Simulation summary

IrOs₂SbTe₅ in Pnma
functional: DFT-r2SCAN
compression modulus: 121 GPa

Si₇Se₁₂S₂ in I4̄2d
functional: DFT-HSE06
formation energy: -0.54 eV atom⁻¹

NiS in P213
functional: r²SCAN, at 300 K with vibrations
equilibrium volume at 300 K (r2SCAN + phonons): 15.41 Å^3/atom
measured: NiS (R3m): volume 14.02 Å³/atom (diffraction)

Fe2TiSi in Fm-3m, temperature: 300
functional: DFT-r2SCAN
largest principal value of the r2SCAN BTE lattice thermal conductivity tensor at 300 K: 78.60 W/(m·K)
directionally averaged lattice thermal conductivity κ_l at 300 K for a monoisotopic composition (Peierls–Boltzmann equation, r2SCAN): 99.15 W/(m·K)
four-phonon scattering fraction for heat-carrying modes at 300 K from the Boltzmann transport equation with r2SCAN: 7.0 %
Λ_50 at 300 K (phonon BTE, r2SCAN): 55.5 nm
lattice contribution to the thermal conductivity along a at 300 K (Boltzmann transport, r2SCAN functional): 78.60 W/(m·K)
r2SCAN lattice thermal conductivity κ_L in the b direction at 300 K from the phonon Boltzmann equation: 78.60 W/(m·K)

beryllium polonide in P6₃mc, temperature: 300, bands: hse06, carriers: holes, doping: 19
functional: derived from HSE06 and from r²SCAN's bands fitted to HSE06's (with spin-orbit coupling)
computed band gap in the presence of spin-orbit coupling: 1.52 eV

LiPo4Te3 in Pbam, wavelength: 633, thickness: 10
functional: DFT-r2SCAN
minimum plasma energy over polarizations: 4.34 eV
ratio of the two largest principal plasma energies (smaller/larger): 0.53
energy width ΔE of the transparent range above the lowest plasmon resonance: 0.16 eV
reflectivity R(λ = 633 nm): 94 %
negative of the ratio of the real to the imaginary part of the permittivity at 633 nm: 6.20
lightness in CIE L*a*b* colour space: 98

SrBrF₅ in P1̄
functional: PBE0
net spin moment: 0.00 μ_B/atom

CaHgSi in F4̄3m
functional: DFT-r2SCAN
theoretical density: 6.11 g/cm³
decomposition energy (negative if stable): 215 meV atom⁻¹
E_coh per atom: 2.67 eV atom⁻¹
electronic density of states at the Fermi level N(E_F): 0.05 per eV per atom

MgCrP₂O₇ in C2
functional: r²SCAN+U
compression modulus: 121 GPa

Au₃AsS₃ in R3c, temperature: 600, bands: hse06, carriers: electrons, doping: 19
functional: derived from AMSET without the carriers' screening of phonons (r²SCAN's bands fitted to HSE06's, with spin-orbit coupling), and from the phonons' Boltzmann equation (r²SCAN+rVV10)
peak n-type ZT at 600 K with the lattice thermal conductivity scaled from 300 K: 3.10

dibarium titanate in Fmm2
functional: DFT-r2SCAN
shear modulus G: 47 GPa
Young's modulus of elasticity: 122 GPa

hexagonal Li2O2 in P63/mmc
functional: DFT-HSE06
computed bandgap: 4.40 eV
measured: optical gap 3.0 eV (powder, 295 K, UV/Vis diffuse reflectance)